First-principles data

Compound & Symmetry & System & Method & Result & observed \\
\hline
trigonal ordered MoSSe0.5Te0.5 & P3m1 & +2% uniaxial strain along [0001] & PET-MAD-S 1.6+D3(BJ) (machine-learned potential) & wavenumber of the lowest-lying optical phonon at the Brillouin zone centre (negative if imaginary) 25.50 cm^-1 & - \\
tausonite (SrTiO3) & - & +3% uniaxial strain along [001], other dimensions held & r2SCAN+D3(BJ) & wavenumber of the lowest-lying optical phonon at the Brillouin zone centre (negative if imaginary) -219.5 cm^-1 & - \\
AlB2-type TaB2 & P6/mmm & - & r2SCAN & wavenumber of the lowest-lying optical phonon at the Brillouin zone centre (negative if imaginary) 404.5 cm^-1 & - \\
orthorhombic Al2ScTaO7 & Cmmm & - & PBE & wavenumber of the lowest-lying optical phonon at the Brillouin zone centre (negative if imaginary) -286.9 cm^-1 & - \\
orthorhombic ordered Sn0.25Si1.25Ge0.5C & Pmm2 & - & GFN1-xTB (tight binding) & wavenumber of the lowest-lying optical phonon at the Brillouin zone centre (negative if imaginary) 69.85 cm^-1 & - \\
trigonal Rb2PtC2 & P-3m1 & - & PBE & wavenumber of the lowest-lying optical phonon at the Brillouin zone centre (negative if imaginary) 35.18 cm^-1 & - \\
trigonal ordered GaTe0.25Se0.75 & P3m1 & - & LDA & wavenumber of the lowest-lying optical phonon at the Brillouin zone centre (negative if imaginary) 10.26 cm^-1 & - \\
Li2PdO2 & Immm & +3% biaxial strain in the (100) plane & PBE & wavenumber of the lowest-lying optical phonon at the Brillouin zone centre (negative if imaginary) 211.2 cm^-1; average high-frequency dielectric constant 5.215 & - \\
4H-Ge & P63/mmc & +0.75% biaxial strain in the (10-10) plane & GFN1-xTB (tight binding) & wavenumber of the lowest-lying optical phonon at the Brillouin zone centre (negative if imaginary) 41.76 cm^-1 & - \\
orthorhombic La2ScTa & Pmm2 & - & MACE-MPA-0 (machine-learned potential) & wavenumber of the lowest-lying optical phonon at the Brillouin zone centre (negative if imaginary) 25.46 cm^-1 & - \\
tetragonal WO3 & P4/nmm & +2% uniaxial strain along [110] & PBEsol & wavenumber of the lowest-lying optical phonon at the Brillouin zone centre (negative if imaginary) -293.3 cm^-1 & - \\
tetragonal ordered Sn0.5Ge0.25Si0.25 & P-4m2 & at 3 GPa & PBEsol & wavenumber of the lowest-lying optical phonon at the Brillouin zone centre (negative if imaginary) 46.59 cm^-1 & - \\
wurtzite MgTe & - & +0.8% biaxial strain in the (11-20) plane & PBE & wavenumber of the lowest-lying optical phonon at the Brillouin zone centre (negative if imaginary) 39.67 cm^-1; average high-frequency dielectric constant 5.482; isotropically averaged refractive index n(λ → ∞) 2.341 & - \\
trigonal HfS2 & P-3m1 & on the lattice of HfSe2 & optB88-vdW & wavenumber of the lowest-lying optical phonon at the Brillouin zone centre (negative if imaginary) 125.6 cm^-1 & - \\
trigonal KAuSeO6 & P312 & at 12 GPa & PBE & wavenumber of the lowest-lying optical phonon at the Brillouin zone centre (negative if imaginary) 175.9 cm^-1; average high-frequency dielectric constant 5.295; isotropically averaged refractive index n(λ → ∞) 2.301 & - \\
MgZn3O4 & Pmm2 & -1% biaxial strain in the (001) plane & PBEsol & wavenumber of the lowest-lying optical phonon at the Brillouin zone centre (negative if imaginary) 86.87 cm^-1 & - \\
MoS2 & - & atomically thin sheet, +1% biaxial strain in its plane & MACE-MPA-0+D3(BJ) (machine-learned potential) & wavenumber of the lowest-lying optical phonon at the Brillouin zone centre (negative if imaginary) 253.5 cm^-1 & - \\
rhombohedral AsSbSTe2 & R3m & - & PBE+D3(BJ) & wavenumber of the lowest-lying optical phonon at the Brillouin zone centre (negative if imaginary) 48.06 cm^-1 & - \\
trigonal LaAlPAs & P3m1 & on the lattice of InAlPAs & LDA & wavenumber of the lowest-lying optical phonon at the Brillouin zone centre (negative if imaginary) -42.91 cm^-1 & - \\
CdZnSe2 & P-4m2 & - & PBEsol & wavenumber of the lowest-lying optical phonon at the Brillouin zone centre (negative if imaginary) 51.78 cm^-1 & - \\
Ir2P & Fm-3m & - & PET-OMat-S (machine-learned potential) & wavenumber of the lowest-lying optical phonon at the Brillouin zone centre (negative if imaginary) 172.3 cm^-1 & - \\
wurtzite ZnS & P63mc & +0.5% uniaxial strain along [0001] & PBE & wavenumber of the lowest-lying optical phonon at the Brillouin zone centre (negative if imaginary) 67.53 cm^-1; average high-frequency dielectric constant 5.850; isotropically averaged refractive index n(λ → ∞) 2.419; refractive index difference n_e − n_o 0.029 & unstrained ZnS (F-43m): refractive index 2.37 (at 589 nm); unstrained ZnS (ZnS type): electronic permittivity 5.07; unstrained ZnS (wurtzite, P63mc): size of the birefringence 0.004 (single crystal, at 1400 nm) \\
orthorhombic GeTeS4 & Cmmm & - & MACE-MPA-0 (machine-learned potential) & wavenumber of the lowest-lying optical phonon at the Brillouin zone centre (negative if imaginary) -88.32 cm^-1 & - \\
TaNbP2 & Imm2 & -0.5% uniaxial strain along [010] & PBEsol & wavenumber of the lowest-lying optical phonon at the Brillouin zone centre (negative if imaginary) 162.8 cm^-1 & - \\